Computed values

Crystal, Symmetry, Case, Method, Remark, Result, experiment
galena (PbS), -, rock-salt (B1) input geometry, GGA-PBE, -, calculated bandgap 0.3 eV, "band gap 0.41 eV (cubic, 298 K)"
2H-SnS2, P-3m1, at 4.5 GPa, PBE+D3(BJ), -, cell volume per atom 20 Å3/atom, -
LaCl3, Fm-3m, -, HSEsol, -, calculated E_g (direct) 4.122 eV, "LaCl3 (P63/m): optical gap 6.53 eV (10 K, luminescence excitation spectrum)"
Ti4V2CN, P-3m1, -, SevenNet-0 (machine-learned potential), doubtful: the cell is unstable against strain in DFT, "C44 27.91 GPa; Voigt-Reuss-Hill Poisson ratio ν_VRH 0.362; polycrystalline longitudinal sound velocity 6.610 km s⁻¹; speed of sound (shear waves, polycrystal) 3.072 km s⁻¹; Debye temperature from elastic constants 434.2 K", -
CaCN2, R-3m, -, r²SCAN, -, cell volume per atom 15 Å3/atom, volume 14.54 Å³/atom (diffraction)
TaW2N3, P-62m, -, r²SCAN, -, electrical resistivity at 300 K 25 μΩ·cm, -
InAlNSb, R3m, -, vdW-DF-cx, -, cell volume per atom 22 Å3/atom, -
cubic Li3Sb, -, -, GGA-PBEsol, -, calculated bandgap 0.7 eV, band gap 1.25 eV (β)
AuCu3-type MgPd3, -, keeping the TiPd3 lattice, GGA-PBEsol, -, electrical resistivity at 300 K 8 μΩ·cm, -
B2 RhAl, Pm-3m, -, revPBE, -, average DOS within approximately ±0.2 eV of the Fermi level 0.296 states/eV per atom; Fermi velocity averaged over the Fermi surface 5.437 10⁵ m/s, -
TiC, Fm-3m, keeping the ZrC lattice, GGA-PBE, -, bulk modulus B 76 GPa, "unstrained TiC (rock-salt, Fm-3m): bulk modulus 242 GPa"
NbVC, P3m1, -, GGA-PBEsol, -, cell volume per atom 12 Å3/atom, -
Ti3BPb, Pm-3m, on the lattice of Sc3BPb, r²SCAN, -, total magnetic moment per atom 0.5 μB per atom, -
cubic diamond (C), -, at 15 GPa, GGA-PBEsol, -, "mean κ_lat (T = 300 K) 2709 W/m·K; isotopically pure lattice thermal conductivity κ_pure at room temperature, averaged over x, y and z 3664 W/m·K", "C (Fd-3m) at ambient pressure: thermal conductivity 2400 W/(m K) (single crystal, 295 K)"
Na2ICl, P4/mmm, -, GGA-PBE, doubtful: the cell and its end members may not have kept one structure, formation energy referenced to the Fm-3m phases of NaCl and NaI 60.22 meV/atom, -
zinc-blende GaP, -, at 0.5 GPa, PET-OMat-S (machine-learned potential), -, cell volume per atom 21 Å3/atom, GaP (F-43m) at ambient pressure: volume 20.24 Å³/atom (diffraction)
rock-salt BaS, -, (001) plane strained biaxially by -1%, r²SCAN+D3(BJ), -, cell volume per atom 32 Å3/atom, unstrained BaS (Fm-3m): volume 32.58 Å³/atom (diffraction)
NaSbN2, R-3m, -, PBEsol on HSE06 bands+SOC, -, "electron mobility (directional average, 300 K) 610.2 cm² V⁻¹ s⁻¹; electron mobility perpendicular to the c axis at room temperature 758.1 cm² V⁻¹ s⁻¹; electron mobility (∥ c, 300 K) 314.5 cm² V⁻¹ s⁻¹; directionally averaged hole mobility at room temperature 16.64 cm² V⁻¹ s⁻¹; 300 K ab-plane hole mobility μ_h 24.47 cm² V⁻¹ s⁻¹; μ_h along c at room temperature 0.974 cm² V⁻¹ s⁻¹", -
HfWN2, P-6m2, -, r²SCAN, -, lowest ω_opt(Γ) (< 0 if imaginary) 126.2 cm-1, -
rock-salt CsF, Fm-3m, -, r²SCAN, -, harmonic mean of the directional hole effective masses 1.966 m₀, -
LaI3, P63/m, -, GGA-PBEsol, -, density ρ 5.679 g/cm^3; average nearest-neighbor distance 3.273 angstrom; lattice constant a 8.700 angstrom; c-axis length 4.636 angstrom; mean distance between the iodine site and the 3 closest atoms 3.331 angstrom, LaI3 (Cmcm): density 5.63 g/cm³
ScAlN2, R3m, "uniaxial [1-100] strain of +1.6%, laterally clamped", GGA-PBEsol, -, average nearest-neighbor distance 1.955 angstrom; minimum first-shell coordination distance d_min of Al 1.901 angstrom; largest Al–ligand distance in the first coordination shell 1.991 angstrom, -
hcp Sc, P63/mmc, under uniaxial strain of -3% in the [0001] direction, GGA-PBEsol, without LO-TO splitting, highest phonon wavenumber at q = 0 (without LO–TO splitting) 260 cm-1, unstrained Sc (P63/mmc): highest zone-centre phonon 230.5 cm⁻¹ (inelastic neutron scattering)
Cs4ClF3, Pm-3m, -, WC, -, CBM effective mass 0.43 m₀, -
wurtzite BeO, -, at 5 GPa, GW (G0W0 from PBE), -, calculated E_g (direct) 10.66 eV, "BeO (P63mc) at ambient pressure: band gap 10.5 eV (300 K, average over anisotropy)"
MgZnO2, P-6m2, under uniaxial strain of +2% in the [1-100] direction, mBJ, -, calculated E_g (direct) 3.811 eV, "MgZnO2 (alloy, P63mc): band gap 4.5 eV (film)"
PbNb2O6, P-31m, -, r²SCAN, -, CBM effective mass 1.09 m₀, -
rock-salt BaTe, Fm-3m, (110) plane strained biaxially by +2%, DFT-LDA, -, harmonic mean of the directional hole effective masses 0.357 m₀; energy relative to the unstrained structure 6.131 meV/atom; average in-plane stress (tensile positive) 1.204 GPa, -
alpha-GeTe, R3m, -2% biaxial strain in the (0001) plane, PBE0@PBE, -, calculated E_g (direct) 1.607 eV, -
PdCuSn2, P-3m1, -, MACE-MPA-0 (machine-learned potential), -, bulk modulus B 81 GPa, -
GaB2N2P, P3m1, -, r²SCAN, -, ΔH_f -0.5 eV/atom, -
NbTa2C3, I4/mmm, -, r²SCAN, without LO-TO splitting, highest phonon wavenumber at q = 0 (without LO–TO splitting) 639 cm-1, -